gallium vanadate (I-4), external pressure of 4 GPa; DFT-HSE06; unit-cell parameter c 8.187 Å; crystal density 3.395 g/cc; mean NN distance 1.714 Å; distance from vanadium to the closest atom in its first coordination shell 1.693 Å; distance from vanadium to the furthest atom in its first coordination sphere 1.693 Å; ΔV/V_0 -27.59 %
Ga1 Pt1 Zr1 (P63/mmc), +0.75% axial strain in the [11-20] direction; DFT-r2SCAN; unit-cell parameter c 5.984 Å; crystal density 11.45 g/cc; mean NN distance 2.701 Å; distance from platinum to the closest atom in its first coordination shell 2.568 Å; distance from platinum to the furthest atom in its first coordination sphere 2.582 Å; mean transverse normal strain -0.262 %
F6 Ge1 In1 Na1 (P312); DFT-r2SCAN (remark: doubtful: two programs disagree under PBEsol); unit-cell parameter c 5.602 Å
Au3 Cu1 (I4/mmm), -1.2% biaxial strain parallel to (100); DFT-r2SCAN; unit-cell parameter c 7.970 Å; crystal density 16.86 g/cc; mean NN distance 2.796 Å; distance from gold to the closest atom in its first coordination shell 2.785 Å; distance from gold to the furthest atom in its first coordination sphere 2.877 Å; out-of-plane strain normal to (100) 2.206 %
ordered Mg0.4Cd0.2Zn0.4O (R-3m), +0.75% axial strain in the [1-100] direction; DFT-r2SCAN; unit-cell parameter c 37.77 Å; crystal density 6.020 g/cc; mean NN distance 2.142 Å; distance from oxygen to the closest atom in its first coordination shell 2.106 Å; distance from oxygen to the furthest atom in its first coordination sphere 2.334 Å; mean transverse normal strain -0.203 %
As5 In6 N1 (P31m), -0.5% biaxial strain parallel to (10-10); DFT-r2SCAN; unit-cell parameter c 6.812 Å; crystal density 5.808 g/cc; mean NN distance 2.437 Å; distance from arsenic to the closest atom in its first coordination shell 2.596 Å; distance from arsenic to the furthest atom in its first coordination sphere 2.695 Å; out-of-plane strain normal to (10-10) 0.438 %
scheelite lutetium orthovanadate, +0.5% biaxial strain parallel to (110); DFT-r2SCAN; unit-cell parameter c 11.05 Å; crystal density 7.055 g/cc; mean NN distance 1.819 Å; distance from vanadium to the closest atom in its first coordination shell 1.722 Å; distance from vanadium to the furthest atom in its first coordination sphere 1.727 Å; out-of-plane strain normal to (110) -0.457 %; vs experiment: unstrained LuVO4 (zircon type, I41/amd): density 6.23 g/cm³
bismuth arsenate (I41/a), -0.5% biaxial strain parallel to (110); DFT-r2SCAN; unit-cell parameter c 11.64 Å; crystal density 7.642 g/cc; mean NN distance 1.818 Å; distance from arsenic to the closest atom in its first coordination shell 1.698 Å; distance from arsenic to the furthest atom in its first coordination sphere 1.701 Å; out-of-plane strain normal to (110) 0.530 %; vs experiment: unstrained BiAsO4 (tetrarooseveltite, scheelite type, I41/a): a = 5.085, c = 11.69 Å, density 7.64 g/cm³ (from X-ray cell)
P1 S3 Sn1 (R-3), -3% axial strain in the [11-20] direction; r2SCAN+rVV10 (remark: doubtful: the cells may differ in a second way, such as a distortion that only some of them made, so their differences needn't come from the stated change); unit-cell parameter c 19.30 Å; crystal density 3.359 g/cc; mean NN distance 2.171 Å; distance from phosphorus to the closest atom in its first coordination shell 1.991 Å; distance from phosphorus to the furthest atom in its first coordination sphere 2.220 Å; mean transverse normal strain 2.291 %; vs experiment: unstrained P1 S3 Sn1 (monoclinic, first modification): density 3.55 g/cm³ (X-ray density)
F6 Hg1 Rb1 Sc1 (P312), -2.4% axial strain in the [11-20] direction; DFT-r2SCAN (remark: doubtful: two programs disagree under PBEsol); unit-cell parameter c 5.769 Å
Ca1 Cu2 O4 Si1 (I-42m); DFT-r2SCAN (remark: doubtful: two programs disagree under PBEsol); unit-cell parameter c 7.300 Å
Cu3 In1 O2 (R-3m); DFT-PBEsol (remark: doubtful); unit-cell parameter c 9.730 Å; distance from oxygen to the closest atom in its first coordination shell 1.832 Å; distance from oxygen to the furthest atom in its first coordination sphere 1.832 Å
ZrAl3-type Pd3In (I4/mmm), +1% biaxial strain parallel to (100); DFT-r2SCAN; unit-cell parameter c 15.46 Å; crystal density 11.20 g/cc; mean NN distance 2.790 Å; distance from indium to the closest atom in its first coordination shell 2.788 Å; distance from indium to the furthest atom in its first coordination sphere 2.886 Å; out-of-plane strain normal to (100) -1.250 %
yttrium nickel borocarbide (I4/mmm), +2.4% biaxial strain parallel to (100); DFT-r2SCAN; unit-cell parameter c 10.66 Å; crystal density 6.039 g/cc; mean NN distance 1.860 Å; distance from yttrium to the closest atom in its first coordination shell 2.489 Å; distance from yttrium to the furthest atom in its first coordination sphere 2.489 Å; out-of-plane strain normal to (100) -2.372 %; vs experiment: unstrained YNi2B2C (body-centered tetragonal, I4/mmm): a = 3.53, c = 10.57 Å (single crystal, x-ray diffraction)
beta-MoGe2 (I4/mmm), -1.2% uniaxial strain along [100]; DFT-r2SCAN; unit-cell parameter c 8.208 Å; crystal density 8.938 g/cc; mean NN distance 2.665 Å; distance from germanium to the closest atom in its first coordination shell 2.653 Å; distance from germanium to the furthest atom in its first coordination sphere 2.777 Å; mean transverse normal strain 0.261 %; vs experiment: unstrained MoGe2 (β, I4/mmm): a = 3.313, c = 8.195 Å (X-ray diffraction); unstrained MoGe2 (β, MoSi2 type, I4/mmm): density 8.91 g/cm³ (calculated from X-ray cell)
Cd3Zn2S4Se (R3m), -1.5% uniaxial strain along [11-20]; DFT-HSE06; unit-cell parameter c 50.45 Å; crystal density 4.729 g/cc; mean NN distance 2.447 Å; distance from zinc to the closest atom in its first coordination shell 2.339 Å; distance from zinc to the furthest atom in its first coordination sphere 2.446 Å; mean transverse normal strain 0.472 %
ordered Hg0.2Zn0.8Se0.4Te0.6 (R3m), +1.2% axial strain in the [11-20] direction; DFT-r2SCAN; unit-cell parameter c 52.40 Å; crystal density 6.028 g/cc; mean NN distance 2.579 Å; distance from selenium to the closest atom in its first coordination shell 2.461 Å; distance from selenium to the furthest atom in its first coordination sphere 2.643 Å; mean transverse normal strain -0.352 %
wurtzite gallium nitride (P63mc), +1% biaxial strain parallel to (10-10); DFT-r2SCAN; unit-cell parameter c 5.235 Å; crystal density 6.030 g/cc; mean NN distance 1.949 Å; distance from gallium to the closest atom in its first coordination shell 1.949 Å; distance from gallium to the furthest atom in its first coordination sphere 1.967 Å; out-of-plane strain normal to (10-10) -0.611 %; vs experiment: unstrained GaN (P63mc): density 6.1 g/cm³ (298 K); unstrained GaN (hexagonal, P63mc): a = 3.189, c = 5.186 Å
N2 W3 (R-3c); DFT-r2SCAN (remark: doubtful: two programs disagree under PBEsol); unit-cell parameter c 15.78 Å
silver nickelate (C2/m); DFT-PBEsol (remark: doubtful); unit-cell parameter c 6.304 Å; average distance from Ag to its 4 nearest neighbors 2.460 Å
Ta2AlC MAX phase (P63/mmc), +2.4% biaxial strain in the (10-10) plane; DFT-r2SCAN; unit-cell parameter c 14.26 Å; crystal density 11.32 g/cc; mean NN distance 2.355 Å; distance from tantalum to the closest atom in its first coordination shell 2.173 Å; distance from tantalum to the furthest atom in its first coordination sphere 2.200 Å; out-of-plane strain normal to (10-10) -1.652 %; vs experiment: unstrained Ta2AlC (P63/mmc): a = 3.079, c = 13.854 Å (polycrystal, experiment), density 11.46 g/cm³
PbTi2SnO6 (Amm2), +3.6% biaxial strain in the (001) plane; DFT-r2SCAN (remark: doubtful: two programs disagree under PBEsol); unit-cell parameter c 8.456 Å
ordered NbS0.75Se1.25 (P3m1), +1.2% axial strain in the [1-100] direction; r2SCAN+D3(BJ); unit-cell parameter c 25.27 Å; crystal density 5.580 g/cc; mean NN distance 2.535 Å; distance from selenium to the closest atom in its first coordination shell 2.587 Å; distance from selenium to the furthest atom in its first coordination sphere 2.619 Å; mean transverse normal strain -0.262 %
tin monosulfide (P3m1), +0.75% biaxial strain parallel to (0001); r2SCAN+rVV10 (remark: doubtful: two programs disagree under rev-vdW-DF2); unit-cell parameter c 4.493 Å
β-Si3N4 (P63/m), -1.5% uniaxial strain along [11-20]; DFT-r2SCAN; unit-cell parameter c 2.911 Å; crystal density 3.223 g/cc; mean NN distance 1.726 Å; distance from nitrogen to the closest atom in its first coordination shell 1.722 Å; distance from nitrogen to the furthest atom in its first coordination sphere 1.738 Å; mean transverse normal strain 0.407 %; vs experiment: unstrained Si3N4 (β, P63/m): a = 7.607, c = 2.911 Å (ceramic, sintered with BeO and MgO additions, X-ray diffraction), density 3.1 g/cm³ (ceramic, hot-pressed)
Pd2 Pt1 V1 (P4/mmm), -2.4% biaxial strain parallel to (100); DFT-r2SCAN; unit-cell parameter c 3.829 Å; crystal density 13.30 g/cc; mean NN distance 2.686 Å; distance from vanadium to the closest atom in its first coordination shell 2.686 Å; distance from vanadium to the furthest atom in its first coordination sphere 2.758 Å; out-of-plane strain normal to (100) 2.878 %
Fe1 Mn1 Zn4 (P4/mmm), -0.8% axial strain in the [100] direction; DFT-r2SCAN; unit-cell parameter c 11.18 Å; crystal density 7.594 g/cc; mean NN distance 2.654 Å; distance from manganese to the closest atom in its first coordination shell 2.689 Å; distance from manganese to the furthest atom in its first coordination sphere 2.708 Å; mean transverse normal strain 0.237 %
Mg2 N2 Zn1 (I4/mmm), -2% axial strain in the [100] direction; DFT-r2SCAN; unit-cell parameter c 12.19 Å; crystal density 4.050 g/cc; mean NN distance 1.965 Å; distance from zinc to the closest atom in its first coordination shell 1.835 Å; distance from zinc to the furthest atom in its first coordination sphere 1.835 Å; mean transverse normal strain 0.171 %
Bi1 I6 In1 Rb2 (R-3), -2.4% biaxial strain parallel to (11-20); DFT-PBEsol; unit-cell parameter c 20.41 Å; crystal density 4.605 g/cc; mean NN distance 3.191 Å; distance from rubidium to the closest atom in its first coordination shell 3.651 Å; distance from rubidium to the furthest atom in its first coordination sphere 3.896 Å; out-of-plane strain normal to (11-20) 2.528 %
silver cyanide (P6mm); r2SCAN+D3(BJ) (remark: doubtful); unit-cell parameter c 5.184 Å; mean distance between the silver site and the 2 closest atoms 2.013 Å
Al2 Fe1 Mn1 (P4/mmm), +1% biaxial strain parallel to (100); DFT-PBEsol; unit-cell parameter c 5.968 Å; crystal density 5.624 g/cc; mean NN distance 2.478 Å; distance from aluminum to the closest atom in its first coordination shell 2.444 Å; distance from aluminum to the furthest atom in its first coordination sphere 2.881 Å; out-of-plane strain normal to (100) -0.807 %
La2 Mn2 O3 Te2 (I4/mmm), -2.4% biaxial strain parallel to (100); DFT-HSE06; unit-cell parameter c 20.28 Å; crystal density 6.526 g/cc; mean NN distance 2.384 Å; distance from lanthanum to the closest atom in its first coordination shell 2.354 Å; distance from lanthanum to the furthest atom in its first coordination sphere 2.416 Å; out-of-plane strain normal to (100) 1.852 %